DFT results

Calculations on Os4Rh5 (space group I4/mmm) with AM05 (remark: doubtful: it includes the strain energy of another functional's geometry) yield a formation energy of 0.03 eV/atom. Calculations on Hf<sub>6</sub>PtAl<sub>2</sub> (space group P-62m) with MACE-MPA-0 (machine-learned potential) yield a formation energy of -0.46 eV/atom. With DFT (LDA), we obtain for TiPd<sub>2</sub>Au<sub>4</sub> (space group C2/m) a theoretical band gap of 0.00 eV. With DFT (LDA), we obtain for VPdS<sub>2</sub> (space group P-6m2) a volume of 14.8 Å³/atom. With DFT (LDA), we obtain for Ba<sub>2</sub>Cd<sub>2</sub>Sb<sub>2</sub>O (space group I4/mmm) a density of states within about 0.2 eV of the Fermi level of 0.239 states/eV per atom. With MACE-MPA-0 (machine-learned potential), we obtain for HfZrCuAgSn<sub>4</sub> (space group Pmm2) a volume of 20.9 Å³/atom. With DFT (LDA), we obtain for Li<sub>2</sub>AgF<sub>3</sub> (space group P-3m1) (under 6 GPa) a theoretical band gap of 2.10 eV. With DFT-r2SCAN, we obtain for ScCuPb (space group P-62m) a theoretical band gap of 0.00 eV. Calculations on GaBrI<sub>2</sub> (space group P-1) (under 4 GPa) with PBEsol+D3(BJ) yield a theoretical smallest direct gap of 1.692 eV. With AM05, we obtain for InAl<sub>5</sub>N<sub>5</sub>Sb (space group Cm) a density of states within about 0.4 eV of the Fermi level of 0.130 states/eV per atom. Calculations on La<sub>4</sub>Al<sub>2</sub>O (space group I4/mmm) with MACE-MPA-0 (machine-learned potential) yield a bulk modulus of 50 GPa. With MACE-MPA-0+D3(BJ) (machine-learned potential), we obtain for SiCl<sub>4</sub> (space group I-43m) a volume of 35.6 Å³/atom. Calculations on HfTiO<sub>4</sub> (space group Pmmn) with AM05 (remark: doubtful: it includes the strain energy of another functional's geometry) yield a formation energy of -3.23 eV/atom. Experiment gives HfTiO4 (orthorhombic alpha-PbO2 type, disordered, Pbcn) a formation enthalpy of -2034 kJ/mol (powder, 298 K, oxide-melt solution calorimetry with tabulated oxide enthalpies). Calculations on Sn<sub>2</sub>HgZn<sub>2</sub>Te<sub>5</sub> (space group R3m) with DFT (LDA) (remark: doubtful: it includes the strain energy of another functional's geometry) yield a formation energy of -0.07 eV/atom. With DD-RSH-CAM, we obtain for Mg2TaN3 (space group C2/c) a theoretical smallest direct gap of 3.887 eV. Calculations on Cd<sub>8</sub>SeS<sub>3</sub>Te<sub>4</sub> (space group C2) (using the Hg<sub>8</sub>SeS<sub>3</sub>Te<sub>4</sub> cell parameters) with DFT-HSE06 yield a theoretical smallest direct gap of 1.491 eV.